Simulation summary

Experiment gives InP (F-43m) at ambient pressure a volume of 25.03 Å³/atom (diffraction). According to Vashishta (force field), wurtzite InP in P63mc (at a pressure of 1.5 GPa) has a mean atomic volume of 25.3 Å³/atom.
At the EAM (force field) level, PdPtNi2 in R-3m shows a mean atomic volume of 12.9 Å³/atom.
According to rigid-ion Morse (force field), BaSr2Ti3O9 in P-3m1 (biaxial ε∥ = +1%, (0001) plane) has a mean atomic volume of 12.5 Å³/atom.
According to PBE+D4, Ga2Al2PAs3 in Cm (+2% uniaxial deformation along [100]) has a mean atomic volume of 22.5 Å³/atom.
At the PBEsol level, GeSi7 in R3m (+3% uniaxial strain along [0001]) shows a mean atomic volume of 20.8 Å³/atom.
According to PBE, Tm3Mn4Ge4 in Immm has a mean atomic volume of 17.6 Å³/atom.
At the PBEsol level, Ba2Ag2PBi in P-6m2 (biaxial ε∥ = -0.75%, (11-20) plane) shows a mean atomic volume of 28.4 Å³/atom.
According to PBEsol, Sr6CGeO2 in Imm2 has a mean atomic volume of 23.5 Å³/atom.